Calculated properties

Crystal; Space group; Case; Functional; Remark; Result; experimental value
K2AgCoF6; Fm-3m, #225; (001) biaxial strain, ε = +0.5%; DFT-PBE; -; D_calc 3.778 g cm⁻³; -
GeVN2; R-3m; -; DFT-PBEsol; -; "D_calc 6.417 g cm⁻³; average nearest-neighbour interatomic distance 2.110 Å; unit-cell edge length a 2.917 Å; lattice parameter c 15.97 Å; average of the 12 shortest interatomic distances from the Ge site 2.571 Å"; -
delta-WN; P-6m2; -; DFT-PBE; -; "D_calc 15.89 g cm⁻³; average nearest-neighbour interatomic distance 2.202 Å; unit-cell edge length a 2.868 Å; lattice parameter c 2.902 Å; average of the 6 shortest interatomic distances from the W site 2.202 Å"; density 15940 kg/m³ (hexagonal), a = 2.89, c = 2.83 Å (diffraction)
Ge3Pb3C2; R3m; -; DFT-PBE; -; "D_calc 8.091 g cm⁻³; average nearest-neighbour interatomic distance 2.313 Å; unit-cell edge length a 3.548 Å; lattice parameter c 48.78 Å; average of the 4 shortest interatomic distances from the Pb site 3.099 Å"; -
LiSe2O2Cl; Imm2, #44; -; PBE+D3(BJ); -; "D_calc 2.956 g cm⁻³; average nearest-neighbour interatomic distance 1.839 Å; unit-cell edge length a 5.148 Å; unit-cell edge length b 8.711 Å; lattice parameter c 5.821 Å; Se-site bond distance averaged over the first neighbor shell 2.204 Å"; -
BaTaO3; Pm-3m, #221; -; DFT-PBEsol; -; "D_calc 8.934 g cm⁻³; average nearest-neighbour interatomic distance 2.211 Å; unit-cell edge length a 4.083 Å; average of the 12 shortest interatomic distances from the Ba site 2.887 Å"; -
Hg6SeTe5; P-3m1; -; DFT-PBEsol; -; "D_calc 10.07 g cm⁻³; average nearest-neighbour interatomic distance 2.960 Å; unit-cell edge length a 4.210 Å; lattice parameter c 20.63 Å; average of the 6 shortest interatomic distances from the Hg site 2.978 Å"; -
Ba2ScTaO6; Pmm2; -; DFT-PBEsol; -; "D_calc 7.167 g cm⁻³; average nearest-neighbour interatomic distance 2.155 Å; unit-cell edge length a 4.083 Å; unit-cell edge length b 8.274 Å; lattice parameter c 4.091 Å; average of the 5 shortest interatomic distances from the Sc site 2.073 Å"; -
BYNO; Fm-3m, #225; (110) biaxial strain, ε = +0.75%; DFT-PBE; -; "D_calc 5.912 g cm⁻³; average nearest-neighbour interatomic distance 2.231 Å; shortest Ba–neighbor distance in the first coordination shell 2.992 Å; longest Ba bond length in the first coordination shell 3.036 Å; out-of-plane strain normal to (110) -0.556 %"; unstrained Ba2YNbO6 (Fm-3m): density 6.11 g/cm³
Pd7Ge2Si2; P3m1, #156; -; DFT-PBEsol; -; "D_calc 9.207 g cm⁻³; average nearest-neighbour interatomic distance 2.457 Å; unit-cell edge length a 3.990 Å; lattice parameter c 12.38 Å; Pd-site bond distance averaged over the first neighbor shell 2.827 Å"; -
ordered Hg0.8Cd0.2Te; Imm2, #44; -; DFT (LDA); -; "D_calc 7.690 g cm⁻³; average nearest-neighbour interatomic distance 2.789 Å; unit-cell edge length a 4.574 Å; unit-cell edge length b 22.80 Å; lattice parameter c 6.430 Å; average of the 4 shortest interatomic distances from the Cd site 2.785 Å"; -
TaReS2Se2; R3m, #160; -; PBE+D3(BJ); -; "D_calc 8.704 g cm⁻³; average nearest-neighbour interatomic distance 2.468 Å; unit-cell edge length a 3.325 Å; lattice parameter c 35.23 Å; average of the 6 shortest interatomic distances from the Ta site 2.520 Å"; -
LiScZr2O6; C2/m, #12; -; DFT-PBEsol; -; "D_calc 3.822 g cm⁻³; average nearest-neighbour interatomic distance 2.006 Å; unit-cell edge length a 18.17 Å; unit-cell edge length b 3.333 Å; lattice parameter c 12.42 Å; lattice angle β of the conventional cell 130.2 deg"; -
gold diantimonide; Fm-3m, #225; -; DFT-PBE; -; "D_calc 8.998 g cm⁻³; average nearest-neighbour interatomic distance 2.978 Å; unit-cell edge length a 6.876 Å; average of the 4 shortest interatomic distances from the Sb site 2.978 Å"; "a = 6.656 Å (diffraction); AuSb2 (aurostibite, Pa-3): density 9.98 g/cm³ (synthetic)"
MgCuF4; Cmmm, #65; -; DFT-PBE; -; "D_calc 3.920 g cm⁻³; average nearest-neighbour interatomic distance 2.008 Å; unit-cell edge length a 6.573 Å; unit-cell edge length b 6.655 Å; lattice parameter c 3.173 Å; average of the 6 shortest interatomic distances from the Cu site 2.049 Å"; -
Sn2SiGeSe8; Imm2; -; DFT-PBEsol; -; "D_calc 5.415 g cm⁻³; average nearest-neighbour interatomic distance 2.515 Å; unit-cell edge length a 8.768 Å; unit-cell edge length b 8.830 Å; lattice parameter c 7.684 Å; Se-site bond distance averaged over the first neighbor shell 2.592 Å"; -
ScInGaAlN4; P1; P1 order with 67% unlike pairs; DFT-PBE; -; "D_calc 4.948 g cm⁻³; average nearest-neighbour interatomic distance 1.977 Å; unit-cell edge length a 6.303 Å; unit-cell edge length b 6.784 Å; lattice parameter c 8.561 Å"; -
WMoO4; Pnc2; -; DFT-PBEsol; -; "D_calc 8.811 g cm⁻³; average nearest-neighbour interatomic distance 1.991 Å; unit-cell edge length a 4.720 Å; unit-cell edge length b 4.841 Å; lattice parameter c 5.671 Å; average of the 6 shortest interatomic distances from the Mo site 2.022 Å"; -
HfSiC2; P63mc; -; DFT-PBEsol; -; "D_calc 7.380 g cm⁻³; average nearest-neighbour interatomic distance 1.945 Å; unit-cell edge length a 3.342 Å; lattice parameter c 10.73 Å; average of the 4 shortest interatomic distances from the Hf site 2.113 Å"; -
cubic spinel nickel rhodite; -; -; DFT (r2SCAN); not the ground state; "D_calc 7.140 g cm⁻³; average nearest-neighbour interatomic distance 1.990 Å; unit-cell edge length a 8.486 Å; average of the 4 shortest interatomic distances from the Ni site 1.966 Å"; -
zinc pyroarsenate; C2/m, #12; -; DFT-PBE; -; "D_calc 4.740 g cm⁻³; average nearest-neighbour interatomic distance 1.775 Å; unit-cell edge length a 6.776 Å; unit-cell edge length b 8.612 Å; lattice parameter c 4.875 Å; lattice angle β of the conventional cell 104.8 deg"; -
Be4PdZn; F-43m, #216; -; DFT-PBE; -; "D_calc 5.831 g cm⁻³; average nearest-neighbour interatomic distance 2.306 Å; unit-cell edge length a 6.186 Å; average of the 16 shortest interatomic distances from the Pd site 2.592 Å"; -
HfSnO4; Pnc2, #30; -; DFT-PBEsol; -; "D_calc 8.299 g cm⁻³; average nearest-neighbour interatomic distance 2.034 Å; unit-cell edge length a 5.215 Å; unit-cell edge length b 4.871 Å; lattice parameter c 5.691 Å; average of the 7 shortest interatomic distances from the Sn site 2.253 Å"; -
Ge2SbBiSe5; P3m1; -; rev-vdW-DF2; -; "D_calc 6.277 g cm⁻³; average nearest-neighbour interatomic distance 2.831 Å; unit-cell edge length a 4.057 Å; lattice parameter c 16.16 Å; Se-site bond distance averaged over the first neighbor shell 2.890 Å"; -